First-principles data

Crystal; Symmetry; Case; experimental value; Functional; Remark; Result
Mg5CdO6; C2/m; -; -; r2SCAN, without spin-orbit coupling, over all directions; -; electron effective mass 0.35 m0
spinel CuInSnS4; Imma; -; -; r2SCAN+rVV10; -; formation energy of the most stable exchange antisite pair 0.06 eV
Mn2V3O8; C2/m; neutral O vacancy defect, O-rich chemical potentials; -; r2SCAN+U; -; defect formation energy 4.10 eV
Sr2Ga; Pnma; -; -; r2SCAN+rVV10; -; ΔHf -0.34 eV per atom
Rb2Cr2O7; C2/c; -; -; DFT-r2SCAN; -; ΔHf -2.03 eV per atom
PdSO3; P21/m; -; -; G0W0 with spin-orbit coupling; -; theoretical bandgap 2.87 eV
Cu2HgAlS4; I-42m; -; -; r2SCAN+rVV10; -; "elongation of the equilibrium morphology 1.02; Wulff shape flatness 1; area fraction of the dominant facet family in the Wulff shape 23 %; average surface energy γ_avg of the Wulff particle 0.66 J m⁻²; E_f of a 5 nm nanoparticle -0.489 eV per atom; ECS sphericity 0.96"
Rb3Au7; Cmmm; -; volume 26.86 Å³/atom (diffraction); DFT-r2SCAN; -; V/N 27.6 Å³/atom
Sc5Ga3; C2/m; -; -; DFT-r2SCAN; -; V/N 20.9 Å³/atom
Ni2HfSb; P63/mmc; -; -; DFT-r2SCAN; -; "volumetric mass density 11.15 g/cm³; atomisation energy per atom 5.09 eV per atom; density of states at the Fermi level 0.66 per eV per atom"
YRh4Ga3; R-3m; -; -; DFT-r2SCAN; -; magnetic moment per atom 0.00 Bohr magnetons per atom
MoSeS; P-3m1; -; MoSeS (Janus 1H monolayer, P3m1): optical gap 1.75 eV (monolayer, 77 K, photoluminescence); DFT-HSE06; -; theoretical bandgap 1.31 eV
MgCdSeS; Pca21; -; -; DFT-r2SCAN; -; magnetic moment per atom 0.00 Bohr magnetons per atom
NbCo2Al4; R-3m; -; -; DFT-r2SCAN; -; V/N 14.1 Å³/atom
CaNiGa2; Cmcm; -; volume 18.29 Å³/atom (293 K, diffraction); DFT-r2SCAN; -; V/N 18.0 Å³/atom
Rb2EuF5; Pnma; -; -; DFT-r2SCAN; the magnetic order is undecided; magnetic moment per atom 0.00 Bohr magnetons per atom
NiAs-type NiTe; P63/mmc; (10-11) surface; -; DFT-r2SCAN; -; CO2 adsorption energy ΔE_ads in the molecular state from r2SCAN -0.11 eV
CaZn2As2; P-3m1; -; -; DFT-HSE06; -; "hole Fermi surface complexity factor (HSE06) 0.9; HSE06 hole effective mass along the lightest direction 0.28 m0; HSE06 hole effective mass along the heaviest direction 0.51 m0; minimum vertical separation between the two highest valence bands near the VBM (HSE06) 0.05 eV; assured valence-band Fermi surface complexity factor Nv*K* from HSE06 0.9; assured valence-band density of states effective mass at the HSE06 level 0.31 m0"
hexagonal Pd2Si; -; -; density 9.59 g/cm³; DFT-PBEsol; -; "volumetric mass density 9.61 g/cm³; density of states at the Fermi level 0.20 per eV per atom"
MgZnSe2; R3m; -; -; DFT-HSE06; -; magnetic moment per atom 0.00 Bohr magnetons per atom
MgCdSe2; P-4m2; N substitutional on Se; -; the study of a defect (r2SCAN+rVV10, along one configuration coordinate); -; "full width at half height of the defect luminescence band at room temperature 0.32 eV; defect electron-phonon coupling strength (Huang-Rhys S) 10.0"
OsSi2; Cmce; -; -; DFT-r2SCAN; -; "shear elastic modulus 135 GPa; Young's modulus 336 GPa"
rock-salt CaO; -; -; volume 13.94 Å³/atom (298 K, diffraction); r2SCAN+rVV10; -; V/N 13.7 Å³/atom
Hg3TeSe2; Cc; -; -; r2SCAN+rVV10; -; magnetic moment per atom 0.00 Bohr magnetons per atom